Ag2NiO2 (R-3m): calculated and measured properties

Lattice constant a. Calculations give 2.861 Å with PBEsol and 2.92 Å with PBE. Measurements give 2.919 Å (diffraction) and 2.915 Å (diffraction).

Volume. Calculations give 12.38 Å³/atom with PBE, 11.85 Å³/atom with r2SCAN, 11.91 Å³/atom with r²SCAN+U, 11.72 Å³/atom with PBEsol and 12.92 Å³/atom with RPBE. Measurements give 11.82 Å³/atom (diffraction).

Lattice constant c. Calculations give 25.15 Å with PBE and 24.8 Å with PBEsol. Measurements give 24.031 Å (layered rhombohedral, powder, X-ray diffraction) and 24.092 Å (diffraction).